Simulation summary

Calculations on the (130) surface of Cs$_2$Si$_2$Se$_5$ [No. 15] with r2SCAN+rVV10 yield a specific surface energy of 0.2 J/m2.
With r2SCAN meta-GGA, we obtain for the (001) surface of Ti5GeSi2 [I4/mcm] a specific surface energy of 2.0 J/m2.
With HSE06 hybrid DFT, we obtain for ordered In$_{0.25}$Ga$_{0.75}$N [No. 215] a theoretical minimum direct band gap of 2.14 eV. In the lab, In0.25Ga0.75N (alloy, wurtzite, P63mc) shows a band gap of 2.71 eV (film, spectroscopic ellipsometry).
Calculations on Ti$_3$CrCo$_2$ [No. 65] with r2SCAN meta-GGA yield a shear modulus of 72 GPa and an elastic modulus of 183 GPa.
Calculations on MgZr63 [Im-3m] with r2SCAN meta-GGA yield a ΔH$_f$ of 0.1 eV per atom.
With r2SCAN meta-GGA, we obtain for CaMg6Zn2 [P-31m] a calculated density of 2.68 g/cm3, a signed distance to the hull of all other phases (positive above) of 113 meV atom⁻¹, a cohesive energy of the solid of 1.70 eV per atom and a density of states at the Fermi level of 0.44 per eV per atom.
With r2SCAN meta-GGA, we obtain for CuRuO$_4$ [No. 65] a largest atom-resolved magnetic moment of 0.65 μB, a μ_0M_s of 0.00 T, a magnitude of the spin polarization at the Fermi level of 0.00 % and an energy of the lowest non-ferromagnetic order relative to the ferromagnetic state of -33 meV per magnetic atom.
With HSE06 hybrid DFT, we obtain for SrBiO$_3$ [No. 146] a theoretical E$_g$ of 2.9 eV.
Calculations on the (103) surface of HfTa$_2$C$_3$ [No. 71] with r2SCAN+rVV10 yield a specific surface energy of 2.1 J/m2.
With r2SCAN meta-GGA, we obtain for the (110) surface of MgSn$_2$O$_5$ [No. 63] a specific surface energy of 0.9 J/m2.
Calculations on PbY2O2 [I4/mmm] with DFT (PBEsol) yield a magnetization M of 0.0 μ_B/atom.
With r2SCAN+rVV10, we obtain for LiSi$_2$As$_3$ [No. 9] a magnetization M of 0.0 μ_B/atom.